Simulation summary

According to bond-order (force field), cubic cadmium(II) selenide (space group No. 216) ((001)-plane biaxial strain: +2%) has a lowest optical phonon at the zone centre (negative if imaginary) of 219.9 cm⁻¹.

At the PET-OMat-S (machine-learned potential) level, K4Sb3 (space group Cmcm) shows a formation energy of -0.42 eV/atom.

According to revTPSS, Ge2BiSbSe5 (space group No. 160) ((0001)-plane biaxial strain: -1%) has a theoretical band gap of 0.00 eV.

According to DFT-PBE, BaSrTiRuO6 (space group No. 99) ((110)-plane biaxial strain: -2.25%) has a strain normal to the (110) plane of 1.587 %.

At the DFT-PBE level, V11MnB6C2 (space group No. 10) shows a largest spin moment on one atom of 0.000 μB.

At the rVV10 level, rock-salt boron nitride shows a theoretical smallest direct gap of 5.753 eV. Measurements on BN (hexagonal (layered), P63/mmc) find a smallest direct gap of 6.42 eV (film, 300 K, photocurrent excitation spectroscopy).

According to MACE-MPA-0+D3(BJ) (machine-learned potential), cesium hexabromoselenate(IV) (space group No. 225) (uniaxially strained by +2.4% along [111]) has an energy relative to the unstrained cell of 1.178 meV/atom and a uniaxial stress, positive in tension of 0.437 GPa.

According to rev-vdW-DF2, B2NP (space group No. 187) has a formation energy of 0.12 eV/atom.

According to DFT (LDA), Zn2SnSe2Te (space group No. 139) (in the unit cell of Cd2SnSe2Te) has a density of states within about 0.2 eV of the Fermi level of 0.279 states/eV per atom.

According to DFT-PBE, germanium(IV) oxide (space group No. 136) (in the unit cell of TiO2) has a theoretical band gap of 0.33 eV. When unstrained GeO2 (rutile, P42/mnm) is measured, the band gap is 4.6 eV.

According to DFT-PBEsol, Zn3PSb (space group No. 25) ((001)-plane biaxial strain: -2.4%) has a volume of 20.1 Å³/atom.

According to DFT-PBE, Au3Mg (space group Pm-3m) has a bulk modulus of 111 GPa.

According to GW (G0W0@PBE), ordered Ge0.5Si0.5O2 (space group No. 65) has a theoretical band gap of 5.37 eV.

According to DFT-PBE, ordered Hf0.25Zr0.25Ti0.5Si (space group No. 6) (uniaxially strained by +3% along [001]) has a lattice constant a of 5.138 Å, a lattice constant b of 3.674 Å, a lattice constant c of 6.983 Å, a density of 6.019 g/cm³, a mean distance to the nearest neighbour of 2.541 Å and a shortest distance from Hf to its first shell of neighbours of 2.661 Å.

At the DFT (LDA) level, Ge5Si (space group No. 164) ((0001)-plane biaxial strain: -2%) shows an energy relative to the unstrained cell of 11.24 meV/atom and a mean in-plane stress, positive in tension of -4.350 GPa.

At the DFT-PBEsol level, Ba2SrZr3O9 (space group No. 123) shows a volume of 14.5 Å³/atom.